First-principles data

When CaF2-type cobalt disilicide is calculated with SCAN, the lowest optical phonon at the zone centre (negative if imaginary) is 326.9 cm⁻¹. We ran DFT (LDA) on monoclinic AlPN2 (C2/m, No. 12) (remark: without LO-TO splitting) and found that its highest zone-center phonon is 980 cm⁻¹. When rhombohedral magnesium mercury sulfide MgHgS2 (R3m, No. 160) is calculated with PET-OMAD-S (machine-learned potential), the bulk modulus is 57 GPa. We ran DFT-PBE on trigonal Mn2STe (P3m1, No. 156) and found that its volume is 20 Å³ per atom. When tetragonal lanthanum cobalt niobium sulfide La2CoNbS6 (P4/mmm, No. 123) is calculated with DFT-PBEsol, the formation energy is -1.3 eV per atom. When trigonal MoNbCN (P3m1, No. 156) is calculated with AM05, the density of states within about 0.2 eV of the Fermi level is 0.292 states/eV per atom. When monoclinic magnesium zinc oxide MgZn2O3 (Cc, No. 9) (-4.5% uniaxial strain along [001], other dimensions held) is calculated with DFT-PBEsol, the mean distance to the nearest neighbour is 1.939 Å, the shortest distance from Zn to its first shell of neighbours is 1.942 Å and the longest distance from Zn to its first shell of neighbours is 1.972 Å. When Ca3Ga (Fm-3m) is calculated with SevenNet-l3i5 (machine-learned potential), the bulk modulus is 26 GPa. When trigonal indium vanadium telluride InVTe3 (P3m1, No. 156) (+1% biaxial strain in the (0001) plane) is calculated with PBE+D3(BJ), the lattice constant a is 4.151 Å, the lattice constant c is 9.972 Å, the density is 6.120 g/cm³, the mean distance to the nearest neighbour is 2.773 Å, the shortest distance from Te to its first shell of neighbours is 2.759 Å and the longest distance from Te to its first shell of neighbours is 2.803 Å. We ran GW (G0W0@PBE) on rock-salt calcium telluride (Fm-3m, No. 225) and found that its computed smallest direct gap is 4.209 eV. When Pr2CuO4 (I4/mmm) is measured, the volume is 13.69 Å³/atom (diffraction). We ran DFT-PBEsol on tetragonal praseodymium cuprate (Pr2CuO4) (I4/mmm, No. 139) and found that its volume is 13 Å³ per atom. When tetragonal Al3PAs2 (I-4m2, No. 119) is calculated with SCAN, the hole mass (harmonic mean over directions) is 0.294 m_e. We ran DFT (LDA) on L12 PdAu3 (Pm-3m) and found that its volume is 16 Å³ per atom. When orthorhombic WMo3Ag2Pt2 intermetallic (Pmm2, No. 25) is calculated with DFT-PBEsol, the formation energy is 0.1 eV per atom. When monoclinic ZnBeSTe (Cm, No. 8) is calculated with HSE06@PBE, the computed smallest direct gap is 2.665 eV. We ran DFT-PBE on monoclinic scandium aluminum nitride ScAl3N4 (Cm, No. 8) (Cm order with 42% unlike pairs) and found that its volume is 12 Å³ per atom.